Simulation summary

L12 InSc3 by r²SCAN -> cell volume per atom 23 A^3/atom; vs measured: InSc3 (P63/mmc): volume = 23.13 Å³/atom (diffraction)
Cd2Mg2Te3S (C2, #5) by r²SCAN+rVV10 -> cell volume per atom 31 A^3/atom
Ru6Ta7B8 (P6/m, #175) by r²SCAN -> cell volume per atom 12 A^3/atom
Ca(SH)Br (P63mc) by r²SCAN+rVV10 -> cell volume per atom 24 A^3/atom
PdZr2 (Fd-3m, #227) by r²SCAN+rVV10 -> cell volume per atom 20 A^3/atom; vs measured: PdZr2 (I4/mmm): volume = 19.87 Å³/atom (diffraction)
wurtz-stannite HgAg2GeS4 (Pmn2_1, #31) by HSE -> cell volume per atom 23 A^3/atom
NbSiO4 (I4_1/a, #88) by r²SCAN -> cell volume per atom 9 A^3/atom
AuSi29N40 (Pm, #6) by r²SCAN -> cell volume per atom 11 A^3/atom
V2NbGaO8 (Cm, #8) by HSE -> cell volume per atom 12 A^3/atom
PtSr3Sb2 (Pnma, #62) by r²SCAN+rVV10 -> cell volume per atom 31 A^3/atom
Sr2CrTaO6 (Fm-3m) by HSE -> cell volume per atom 12 A^3/atom
RuZr3Ba2F20 (P1, #1) by r²SCAN -> cell volume per atom 15 A^3/atom
θ-Al13Fe4 (C2/m, #12) by r²SCAN -> cell volume per atom 14 A^3/atom
Ga2Re (P6_222, #180), no spin by r²SCAN -> cell volume per atom 14 A^3/atom
Co2Si-type Sr2Ge by r²SCAN -> cell volume per atom 34 A^3/atom; vs measured: volume = 33.67 Å³/atom (diffraction)
NbSn8Ga15O32 (P1, #1) by r²SCAN -> cell volume per atom 15 A^3/atom
ZnTl2F4 (I4/mmm, #139) by r²SCAN+rVV10 -> cell volume per atom 16 A^3/atom
Zn4B6O13 (I-43m, #217) by HSE -> cell volume per atom 9 A^3/atom; vs measured: volume = 9.07 Å³/atom (120 K, diffraction)
Co4Zr4Si7 (I4/mmm, #139) by r²SCAN -> cell volume per atom 14 A^3/atom
In (Fm-3m) by r²SCAN+rVV10 -> cell volume per atom 26 A^3/atom; vs measured: In (I4/mmm): volume = 25.49 Å³/atom (diffraction)
Ti8N (P-3m1, #164) by r²SCAN -> cell volume per atom 16 A^3/atom
HgIn2Se3 (Pmma) by r²SCAN+rVV10 -> cell volume per atom 31 A^3/atom
Ba24Ge7TaO40 (I-4m2, #119) by r²SCAN -> cell volume per atom 17 A^3/atom
HoMgIn (P-62m) by r²SCAN -> cell volume per atom 25 A^3/atom
Ba6Al2O8(O2) (I4/m) by r²SCAN -> cell volume per atom 18 A^3/atom
Hg3Te2S (Imm2, #44) by r²SCAN+rVV10 -> cell volume per atom 31 A^3/atom
WBa3O6 (Fm-3m, #225) by r²SCAN -> cell volume per atom 17 A^3/atom
NbCoLaCaO6 (Pc, #7) by r²SCAN+U -> cell volume per atom 12 A^3/atom
Y2Zr3Si4 (P21/c) by r²SCAN -> cell volume per atom 20 A^3/atom
Au3BaLi2 (Cmcm, #63) by r²SCAN+rVV10 -> cell volume per atom 22 A^3/atom
In3AsSe6 (Cm, #8) by HSE06+D3 -> cell volume per atom 24 A^3/atom
Ga4Na3KTe6 (C2/m, #12) by r²SCAN+rVV10 -> cell volume per atom 31 A^3/atom